Calculated properties

NiSi2(111) contact to single-layer α-In2Se3 (octahedral In down)
functional: r2SCAN+rVV10
remark: the sheet didn't stay whole
rigid work of separation: 0.669 J/m2
vertical separation dz at the interface: 2.51 Å
work function Φ of the contact: 4.76 eV
vacuum level shift on adding the 2D layer: -0.714 eV

AlB2-type VB2
functional: r²SCAN
average volume per atom: 8 A^3/atom
experiment: volume = 7.82 Å³/atom (diffraction)

In0.0625Ga0.9375As0.8125P0.1875/Ge heterojunction, pseudomorphic on GaAs(110)
functional: HSE06 + SOC
remark: this method failed a lab check: barrier for electrons
Ec(Ge) - Ec(In0.0625Ga0.9375As0.8125P0.1875): -0.0361 eV

interface between Ni(111) and spinel-structured ZnAl2O4(001)
functional: r2SCAN+rVV10
film–substrate separation: 1.58 Å

tetragonal ThOS(001) on hexagonal WSe2(0001)
functional: r2SCAN+rVV10 with HSE06 band edges
Ev(ThOS) - Ev(WSe2): -1.65 eV
Ec(ThOS) - Ec(WSe2): -1.22 eV

tetragonal MgF2(100) on TiO2(100) [P42/mnm], coincidence cell 2
functional: r2SCAN+rVV10 with HSE06 band edges
Ev(MgF2) - Ev(TiO2): -3.12 eV
Ec(MgF2) - Ec(TiO2): 3.14 eV

tetragonal TaO2(101)/hexagonal Nb2AlC(0001) interface, coincidence cell 2
functional: r2SCAN+rVV10
work of separation (WoS): 3.33 J/m2
shortest nearest-neighbor distance across the interface: 2.12 Å
contact potential difference (CPD): -0.937 eV

YTaN2 (space group Pnma)
functional: r²SCAN
computed band gap: 0.0 eV

monoclinic Bi2O3(010) on rhombohedral Bi2Te2Se(0001)
functional: r2SCAN+rVV10 with HSE06 band edges
Ev(Bi2O3) - Ev(Bi2Te2Se): -0.424 eV
Ec(Bi2O3) - Ec(Bi2Te2Se): 2.34 eV

In2AsP(110)/Sc interface
functional: r²SCAN
interfacial energy σ: -3.84 J/m2

hexagonal WC(10-11)/trigonal CaCd2P2(0001) interface
functional: r2SCAN+rVV10
shortest nearest-neighbor distance across the interface: 2.59 Å
interfacial dipole energy: 0.943 eV

fcc Co(111)/orthorhombic InGaN2(010) [wurtzite (10-10)] interface
functional: r2SCAN+rVV10
shortest nearest-neighbor distance across the interface: 2.04 Å
interfacial dipole energy: 1.01 eV

B2 VTc(111)/orthorhombic BiF3(100) contact
functional: r2SCAN+rVV10 with HSE06 band edges
remark: this method failed a lab check: a barrier's change between two metals on one substrate
φBn: 3.06 eV
φBp: 2.70 eV

interface between W(110) and fluorite-structured ThO2(111)
functional: r2SCAN+rVV10 with HSE06 band edges
φBn: 2.00 eV

orthorhombic InGaN2(100) [wurtzite (11-20)]/tetragonal CuGaS2(101) interface
functional: r2SCAN+rVV10
work of separation (WoS): 1.07 J/m2
shortest nearest-neighbor distance across the interface: 1.84 Å
interfacial dipole energy: -0.359 eV

rhombohedral NaScO2(10-14) on δ-ZnCl2(010)
functional: r2SCAN+rVV10 with HSE06 band edges
Ev(NaScO2) - Ev(ZnCl2): 0.916 eV
Ec(NaScO2) - Ec(ZnCl2): 1.14 eV

lithium neptunium antimonide (LiNpSb2) (space group P4/nmm, No. 129), (102) slab
functional: r²SCAN
work function Φ: 3.8 eV

Pna21 ZnSiN2(010) on Fd-3m Si(110)
functional: r2SCAN+rVV10
work of separation (WoS): 2.55 J/m2
shortest nearest-neighbor distance across the interface: 1.78 Å
interfacial dipole energy: -0.516 eV

spinel ZnCr2O4(111)/β-K2SO4(100) interface
functional: r2SCAN+rVV10
work of separation (WoS): 1.07 J/m2
shortest nearest-neighbor distance across the interface: 2.09 Å
interfacial dipole energy: 2.18 eV

MoSi2 on GaP(001)
functional: r2SCAN with HSE06 band edges
remark: this method failed a lab check: a barrier's change between two contacts on one III–V crystal; this method failed a lab check: a barrier's change between two nitrides or other such compounds on Si or Ge
φBn: 1.04 eV
φBp: 1.20 eV

orthorhombic AlO2H(100)/cubic BaSnO3(100) interface
functional: r2SCAN+rVV10
work of separation (WoS): 0.920 J/m2
shortest nearest-neighbor distance across the interface: 2.04 Å
interfacial dipole energy: 0.263 eV

Bi(0001) contact to single-layer WS2
functional: r2SCAN+rVV10
rigid work of separation: 0.282 J/m2
vertical separation dz at the interface: 3.31 Å
work function Φ of the contact: 4.22 eV
vacuum level shift on adding the 2D layer: -0.0315 eV

cubic V3Si(110)/bcc W(110) interface
functional: r2SCAN+rVV10
work of separation (WoS): 5.55 J/m2
shortest nearest-neighbor distance across the interface: 2.41 Å
contact potential difference (CPD): -1.11 eV

spinel MgIn2S4(100) on orthorhombic SiS2(010)
functional: r2SCAN+rVV10 with HSE06 band edges
Ev(MgIn2S4) - Ev(SiS2): -0.383 eV
Ec(MgIn2S4) - Ec(SiS2): -1.53 eV